Computed values

r2SCAN predicts that Ca2HfTiO6 in I4/m (at 6 GPa) (remark: doubtful) has a reciprocal of the direction-averaged inverse hole effective mass of 0.730 m₀.
LDA predicts that NSe2 in Im-3 has a calculated band-gap energy of 0.22 eV.
PET-OMAD-S (machine-learned potential) gives Cd2SeTe in P3m1 a formation enthalpy of -0.45 eV per atom.
AK13 predicts that CsKInBi in R3m has a reciprocal of the direction-averaged inverse hole effective mass of 1.158 m₀.
r²SCAN-L predicts that 1T-PdSe2 has a volume per atom of 20.9 A^3/atom. When PdSe2 (Pbca) is measured, the volume is 21.20 Å³/atom (diffraction).
r2SCAN predicts that HfTa3Nb4 in P4/mmm has a calculated band-gap energy of 0.00 eV.
PBEsol gives Ca3La6BC2Pb3 in C2/m a formation enthalpy of -0.35 eV per atom.
PET-OMat-S (machine-learned potential) gives Mo2TiHfSi4 in Pmm2 (under 3 GPa pressure) a volume per atom of 15.3 A^3/atom.
r2SCAN predicts that AlCo2Ta2 in P4/mbm (under biaxial strain of +3% in the (001) plane, other dimensions fixed) has an average in-plane stress (tensile positive) of 12.09 GPa.
revTPSS gives C24H14N2O2S2 in P21/c (remark: doubtful: it includes the strain energy of another functional's geometry) a formation enthalpy of -0.05 eV per atom.
HSE06 predicts that VMgSbO6 in Cm has a ⟨dNN⟩ (Sb site, 4-fold coordination) of 1.918 angstrom.
PET-MAD-S 1.6 (machine-learned potential) predicts that BiSb in R3m has a volume per atom of 34.4 A^3/atom.